Calculations on FeRuRh₁₀ [C2/m] with PBEsol+SOC (remark: not the ground state) yield a DOS near E_F (about ±0.4 eV) of 1.267 states/eV per atom, a largest single-site spin moment (m_max) of 2.871 μB and a largest orbital moment magnitude on any atom of 0.069 μB.
With GAM, we obtain for HgZn₃STe₃ [P3m1] (biaxially strained by +2.4% in the (10-10) plane) a V/N of 31.5 Å3/atom.
With r²SCAN, we obtain for K₂Tl₃InI₆ [C2] (remark: doubtful) a CBM effective mass of 0.47 m_0.
Calculations on Ag₂GeS₃ [Cmc2₁] with evGW0@r2SCAN yield a calculated smallest valence-to-conduction band gap at the same k-point of 1.655 eV. Experiment gives Ag2GeS3 (Cmc21) a smallest direct gap of 2.13 eV (powder, UV-vis diffuse reflectance).
With r²SCAN, we obtain for K6AgAuO2 [P-6m2] (remark: doubtful) a harmonic mean of the directional hole effective masses of 3.784 m_0.
With PBEsol, we obtain for Na₃SbS₂Se₂ [Fmm2] a polycrystalline transverse sound velocity of 1.663 km/s and a Debye temperature Θ_D from the average sound velocity of 191.2 K.
With BEEF-vdW, we obtain for La4Mg3Ga [R-3m] (at 3 GPa) a V/N of 28.1 Å3/atom.
Calculations on LiYSe₂ [I4₁/amd] with TASK yield a calculated smallest valence-to-conduction band gap at the same k-point of 2.761 eV.
With DD-RSH-CAM, we obtain for HgCN₂ [P2₁/c] (+1.2% axial strain in the [001] direction) a calculated smallest valence-to-conduction band gap at the same k-point of 4.273 eV.
Calculations on TiNbAl [P63/mmc] (+3.6% shear strain between [11-20] and [1-100]) with r²SCAN yield a mean NN distance of 2.668 Å, a shortest Al–neighbor distance in the first coordination shell of 2.641 Å and a longest center-to-vertex distance in the Al coordination polyhedron of 3.031 Å.
With r²SCAN, we obtain for PtCu3 [Pm-3m] (+1% uniaxial strain along [110]) a V/N of 12.5 Å3/atom.
With HSE06, we obtain for Ac₄Se₃STe₂ [Cm] a mass per unit volume of 6.765 g/cc, a mean NN distance of 3.099 Å, a unit-cell edge length a of 18.34 Å, a cell parameter along the b axis of 5.006 Å, a unit-cell edge length c of 8.691 Å and a conventional-cell β of 118.2 °.
Calculations on Zn₂Si [Fm-3m] (biaxially strained by +2% in the (001) plane) with PBEsol yield a lowest zone-centre optic mode frequency (negative when imaginary) of 128.7 cm⁻¹.
With PBEsol, we obtain for GaAlBP₃ [Imm2] (same cell size and shape as GaAlBAs₃) a calculated smallest valence-to-conduction band gap at the same k-point of 0.948 eV.
Calculations on Mg₂LaZnP₃ [P6₃/mmc] with r²SCAN yield an E_form of -1.00 eV/atom.
With r²SCAN, we obtain for Ag₃PS₄ [P-43m] (biaxially strained by +1.5% in the (111) plane) a V/N of 22.1 Å3/atom. In the lab, unstrained Ag3PS4 (Pmn21) shows a volume of 21.32 Å³/atom (diffraction).
With HSE06, we obtain for KLiCdS₂ [P2/c] a calculated smallest valence-to-conduction band gap at the same k-point of 3.025 eV.
With AM05, we obtain for Cu2ZnAl2Se5 [Cm] a CBM effective mass of 0.12 m_0.
With r²SCAN, we obtain for NaLi₂Ta₃O₆ [Cm] a V/N of 10.1 Å3/atom.
With SevenNet-0 (machine-learned potential), we obtain for K₂Li₂TiSe₄ [C222] an E_form of -1.29 eV/atom.
Calculations on CaGe2Zn2 [I4/mmm] with PBEsol yield a calculated bandgap energy of 0.00 eV.
Calculations on ZrCuGeSi [P4/nmm] with PBEsol yield an E_form of -0.60 eV/atom.
Calculations on Mg₂Zn₃O₅ [Cm] with MACE-MPA-0 (machine-learned potential) yield a V/N of 12.3 Å3/atom.
With HSE06, we obtain for Pd₂PtCu [P4/mmm] a lowest zone-centre optic mode frequency (negative when imaginary) of 91.29 cm⁻¹.